DFT results

compound & space group & case & functional & result & experimental value \\
\hline
LaYBi2 & R-3m, No. 166 & - & r2SCAN+rVV10 & density 7.96 g/cm³; energy above competing phases 4 meV/atom; cohesive energy 4.64 eV/atom; states at Fermi level 0.11 per eV per atom & - \\
Sr2PBr & R-3m & - & r2SCAN+rVV10 & density 3.79 g/cm³; energy above competing phases -57 meV/atom; cohesive energy 4.06 eV/atom & - \\
Y4BCF4 & P-3m1 & - & r²SCAN & volume 15.3 Å³/atom & - \\
Suzuki-type Li6MgBr8 & - & - & a fit to the RPA's screening (on r2SCAN's bands) & inverse range of the screening 1.20 Å⁻¹ & - \\
Rb2ZnTiO4 & I-4, No. 82 & - & DD-RSH-CAM with spin-orbit coupling & computed excess of the least direct gap over the band gap by DD-RSH-CAM 0.07 eV & - \\
Be3As2 (beryllium arsenide) & P4_2/nmc, No. 137 & temperature: 300 & Boltzmann equation in PET-MAD, on a structure that the potential relaxed and DFT didn't & mean lattice thermal conductivity at 300 K by the Boltzmann equation in a learned potential 11.08 W/(m K); lattice thermal conductivity in its best direction at 300 K by the Boltzmann equation in a learned potential 14.30 W/(m K); lattice thermal conductivity in its worst direction at 300 K by the Boltzmann equation in a learned potential 4.63 W/(m K); ratio of the best direction's lattice thermal conductivity to the worst's at 300 K by the Boltzmann equation in a learned potential 3.09; mean lattice thermal conductivity with one isotope of each element at 300 K by the Boltzmann equation in a learned potential 11.08 W/(m K); mean width of the phonons, as a share of their frequency, at 300 K by the Boltzmann equation in a learned potential 1.7 % & - \\
Rb2Hg3Se4 & P-1 & - & r2SCAN+rVV10 & density-of-states mass of the electrons 0.22 mₑ; electron mass in the lightest direction 0.18 mₑ; electron mass in the heaviest direction 0.31 mₑ; electrons' distance to the next band at their edge 0.54 eV; density-of-states mass of the holes 2.54 mₑ; hole mass in the lightest direction 0.45 mₑ & - \\
RbSbSe2 & C2/c, No. 15 & - & HSE06 & computed band gap 2.03 eV & - \\
ScPd3Au & Cmmm & - & PBEsol & volume 15.6 Å³/atom & - \\
PbICl (lead chloroiodide) & Pnma, No. 62 & - & r2SCAN+rVV10, averaged at 300 K & mean hole mass 1.73 mₑ & - \\
vacancy-ordered double perovskite cesium hexaiodotellurate & - & - & HSE06 & computed band gap 1.77 eV & optical gap 1.52 eV (optical) \\
BeAl3ZrO3(BO3)3 & R32, No. 155 & - & r²SCAN & volume 8.9 Å³/atom & - \\
ScTaOs2 & Fm-3m, No. 225 & - & PBEsol & phonon-limited resistivity at 300 K along the best direction 4.85 μΩ cm; ratio of the highest to the lowest resistivity by direction 1.00; phonon-limited resistivity at 77 K by Ziman's formula 0.66 μΩ cm; rise of the phonon-limited resistivity with temperature at 300 K 0.37 % per K; Drude lifetime of the electrons at 300 K 99.4 fs; plasma energy in PBEsol 3.18 eV & - \\
K2Mo3As3 & P-6m2, No. 187 & - & r2SCAN+rVV10 & highest plasma frequency 2.65 eV; ratio of the highest to the middle plasma frequency 3.7 & - \\
BaUO2Br6 & P1 & - & HSE06 & computed band gap 2.82 eV & - \\
Na2Ti(BO3)2 & R-3, No. 148 & - & r²SCAN & electron effective mass 2.86 m_e & - \\
HfGeTe & P4/nmm, No. 129 & - & PBEsol & resistivity at 300 K 24.6 μΩ cm & - \\
Mg5ScAl7Si5N18 & P1 & - & r²SCAN & volume 10.7 Å³/atom & - \\
Na2Te3 & Immm, No. 71 & - & r2SCAN+rVV10 & density 4.69 g/cm³; energy above competing phases 46 meV/atom; cohesive energy 2.61 eV/atom & - \\
Hg4HfCl6 & C2/m & - & r²SCAN & formation energy -1.20 eV/atom & - \\
Th2RhSi3 & Imm2 & - & PBEsol & resistivity at 300 K 41.1 μΩ cm & - \\
Cs2MgGeCl6 & Fm-3m & - & r2SCAN+rVV10 & density 3.49 g/cm³; cohesive energy 3.48 eV/atom & - \\
Rb3MoO4F & R3m, No. 160 & temperature: 200 & Boltzmann equation in PET-MAD, on a structure that the potential relaxed and DFT didn't & mean lattice thermal conductivity at 200 K by the Boltzmann equation in a learned potential 0.93 W/(m K); lattice thermal conductivity in its best direction at 200 K by the Boltzmann equation in a learned potential 0.98 W/(m K); lattice thermal conductivity in its worst direction at 200 K by the Boltzmann equation in a learned potential 0.83 W/(m K); ratio of the best direction's lattice thermal conductivity to the worst's at 200 K by the Boltzmann equation in a learned potential 1.19; mean lattice thermal conductivity with one isotope of each element at 200 K by the Boltzmann equation in a learned potential 0.94 W/(m K); mean width of the phonons, as a share of their frequency, at 200 K by the Boltzmann equation in a learned potential 7.4 % & - \\
LaCoC2 & Amm2, No. 38 & - & r²SCAN & density 6.77 g/cm³; energy above competing phases 21 meV/atom; cohesive energy 6.26 eV/atom; states at Fermi level 0.30 per eV per atom & - \\
LiMgPt2 & Fm-3m & - & r²SCAN & resistivity at 300 K of a square wire 8 nm wide in r2SCAN 14.3 μΩ cm & - \\
MgTiB4 & P6/mmm & - & PBEsol & resistivity at 300 K 6.8 μΩ cm & - \\
Cu2Se (cuprous selenide) & P4_32_12, No. 96 & - & r2SCAN+rVV10 & volume 16.1 Å³/atom & Cu2Se (F-43m): volume 16.60 Å³/atom (diffraction) \\
CdSnSiS4 & I-4, No. 82 & - & r2SCAN+rVV10 & lowest optical vibration at Γ -78 cm⁻¹; highest vibration at Γ, with the longitudinal shift 538 cm⁻¹ & - \\
LiAsF6 (lithium hexafluoroarsenate(V)) & R-3, No. 148 & - & r²SCAN & magnetic moment 0.00 μB/atom & - \\
LiAs (lithium monoarsenide) & P2_12_12_1, No. 19 & - & r²SCAN & energy above competing phases 8 meV/atom & - \\
ZnAs2N4 & Fd-3m, No. 227 & - & r²SCAN & magnetic moment 0.00 μB/atom & - \\
AgIBr & Cm, No. 8 & - & LDA & volume 28.2 Å³/atom & - \\